ScAg4 (I4/m): calculated and measured properties

Lattice constant a
- lab: 6.574 Å (diffraction)
- calculated, DFT-r2SCAN: 6.599 Å
- calculated, DFT-PBEsol: 6.524 Å

Lattice constant c
- lab: 4.069 Å (diffraction)
- calculated, DFT-PBEsol: 4.035 Å
- calculated, DFT-r2SCAN: 4.064 Å

Volume
- lab: 17.58 Å³/atom (diffraction)
- calculated, SevenNet-0 (machine-learned potential): 18.51 Å³/atom
- calculated, optPBE-vdW: 18.37 Å³/atom
- calculated, MS0: 17.49 Å³/atom
- calculated, r2SCAN+SOC: 17.71 Å³/atom
- calculated, PET-MAD-S 1.6 (machine-learned potential): 17.86 Å³/atom
- calculated, DFT-r2SCAN: 17.75 Å³/atom
- calculated, r2SCAN+rVV10: 17.44 Å³/atom
- calculated, vdW-DF-C09: 17.25 Å³/atom
- calculated, DFT-PBEsol: 17.18 Å³/atom
- calculated, PET-OMat-S (machine-learned potential): 18.22 Å³/atom
- calculated, DFT-HSE06: 18.06 Å³/atom
- calculated, PET-OMAD-S (machine-learned potential): 17.15 Å³/atom
- calculated, DFT (LDA): 16.52 Å³/atom
- calculated, DFT-PBE: 18.26 Å³/atom